Simulation summary

crystal	space group	case	experiment	method	remark	result
tetragonal MgAu2GeS4	#82	-	-	SG4	-	computed band gap 0.25 eV
tetragonal NbRh2Hg	#139	+2% equibiaxial strain in (001), other strain components zero	-	r²SCAN	-	D(E) averaged from about 0.2 eV below to about 0.2 eV above EF 0.424 states/eV per atom; average vF 5.426 10⁵ m/s; strain energy Es 16.91 meV/atom; average in-plane normal stress (+ tensile, − compressive) 8.086 GPa
B27 titanium monosilicide	-	under +1.12% shear between [100] and [010]	unstrained TiSi (Pnma): band gap = 0 eV (metallic, no gap)	revTPSS	-	computed band gap 0.00 eV
monoclinic PtTeCl2	#11	-	-	GW (G₀W₀@PBE)	-	computed Eg^dir 2.551 eV
BaGe2	P-3m1	-	BaGe2 (I41/amd): volume = 27.76 Å³/atom (diffraction)	GGA-PBEsol	-	mean atomic volume 26.9 A^3/atom
cubic Nb6RhGa	#200	-	-	PET-OMat-S (machine-learned potential)	-	Hill-averaged shear modulus GH 65.13 GPa; E_Hill 173.0 GPa; second-order elastic constant C11 296.6 GPa; second-order elastic constant C12 103.7 GPa; second-order elastic constant C44 49.84 GPa; Poisson's ratio (Hill) 0.328
orthorhombic V5Pd	#65	ε = -2.25% along [001], all other strain components zero	-	SevenNet-l3i5 (machine-learned potential)	without LO-TO splitting	highest phonon wavenumber at q = 0 (without LO–TO splitting) 275 cm-1
orthorhombic Ca2AlNO2	#36	-	-	r2SCAN+D3(BJ)	-	mean atomic volume 14.4 A^3/atom
orthorhombic Sr2ZnO3	#62	(100) plane strained biaxially by -1%	-	GGA-PBEsol	-	mean atomic volume 14.2 A^3/atom
CaMg6Y	P-6m2	-	-	PET-OMat-S (machine-learned potential)	-	wavenumber of the lowest-lying optical phonon at the Brillouin zone centre (negative if imaginary) 71.23 cm-1
hexagonal La2PdCuGe2	#187	-	-	HISS+SOC	-	D(E) averaged from about 0.2 eV below to about 0.2 eV above EF 0.321 states/eV per atom
orthorhombic Be4Te3Se	#38	(010) plane strained biaxially by +1%	-	AM05	without LO-TO splitting	highest phonon wavenumber at q = 0 (without LO–TO splitting) 520 cm-1
tetragonal Cu2STe	#115	(100) plane strained biaxially by +1.6%	-	r²SCAN	-	D(E) averaged from about 0.2 eV below to about 0.2 eV above EF 0.633 states/eV per atom; average vF 4.637 10⁵ m/s; unscreened plasma energy averaged over polarisation directions 4.667 eV; direction-averaged ρλ 12.94 10⁻¹⁶ Ω m²; strain energy Es 3.371 meV/atom; average in-plane normal stress (+ tensile, − compressive) 1.443 GPa
trigonal Ca3Ga3Ge2SbO14	#150	in the Sr3Ga3Ge2SbO14 lattice	-	GGA-PBEsol	-	computed band gap 2.87 eV
InSnSb	P3m1	+1.5% uniaxial strain along [0001]	-	DFT-LDA	-	mean atomic volume 27.9 A^3/atom
CuAlTe2	Pm	at 2 GPa	CuAlTe2 (I-42d) at ambient pressure: band gap = 2.06 eV	DD-PBE0	-	computed Eg^dir 1.348 eV
D022 vanadium trialuminide	-	-	-	HSE	-	mean atomic volume 14.4 A^3/atom
tetragonal YSbO4	#88	-	-	HISS	-	mean atomic volume 12.4 A^3/atom
Ti3Ir2AuGa2Al	Amm2	-	-	HISS	-	computed band gap 0.00 eV
tetragonal AgSc2AsSe2	#119	ε_[100] = +3%, uniaxial	-	optB88-vdW	-	strain energy Es 1.776 meV/atom; tension-positive uniaxial stress 0.669 GPa
cubic CaLaAgGa	#216	-	-	DFT-LDA	-	computed band gap 0.00 eV
hexagonal vanadium disilicide	-	-	resistivity = 66.5 μΩ cm (293 K)	r²SCAN	-	electron-phonon resistivity at 300 K 50.6 micro-ohm cm
cubic NbRhPb	#216	-	-	GGA-PBEsol	-	hole eff. mass (directional harmonic avg.) 0.427 mₑ; Hill-averaged shear modulus GH 54.83 GPa; E_Hill 147.7 GPa; second-order elastic constant C11 236.3 GPa; second-order elastic constant C12 122.3 GPa
AlTaO4	Cmmm	on the lattice of GaTaO4	-	WC	-	computed band gap 1.79 eV
tetragonal AgPd	#129	4/4 SL	-	DFT-LDA	-	D(E) averaged from about 0.4 eV below to about 0.4 eV above EF 0.917 states/eV per atom
rhombohedral YScIn2N4	#166	pressurized to 5 GPa	-	r²SCAN	-	mean atomic volume 12.5 A^3/atom
Sb2Te3	Fdd2	-	Sb2Te3 (rhombohedral, R-3m): highest zone-centre phonon = 165 cm⁻¹ (Raman spectroscopy)	GGA-PBEsol	doubtful: it relaxed to a cell whose proportions differ from the given one's by over 8%; without LO-TO splitting	highest phonon wavenumber at q = 0 (without LO–TO splitting) 160 cm-1
monoclinic Mo3WO12	#8	pressurized to 2 GPa	-	HSE	-	computed Eg^dir 2.357 eV
Rh5Ir	P4/mmm	-	-	DFT-LDA	-	D(E) averaged from about 0.2 eV below to about 0.2 eV above EF 1.233 states/eV per atom
monoclinic CoSi2N2S2	#12	pressurized to 2 GPa	-	rVV10	-	mean atomic volume 15.2 A^3/atom
tetragonal Ag2GeMoN4	#82	-	-	MACE-MPA-0 (machine-learned potential)	-	mean atomic volume 14.1 A^3/atom
scheelite calcium tungsten oxide	-	(001) plane strained biaxially by -0.75%	unstrained CaWO4 (scheelite, I41/a): electronic permittivity = 3.65 (in the basal plane), size of the birefringence = 0.016 (single crystal, at 589 nm); unstrained CaWO4 (tetragonal, I41/a): refractive index = 1.9263 (at 589 nm, 302 K)	GGA-PBEsol	-	wavenumber of the lowest-lying optical phonon at the Brillouin zone centre (negative if imaginary) 73.21 cm-1; average ε∞ 3.953; direction-averaged n(0) 1.988; linear birefringence (e-ray index minus o-ray index) 0.024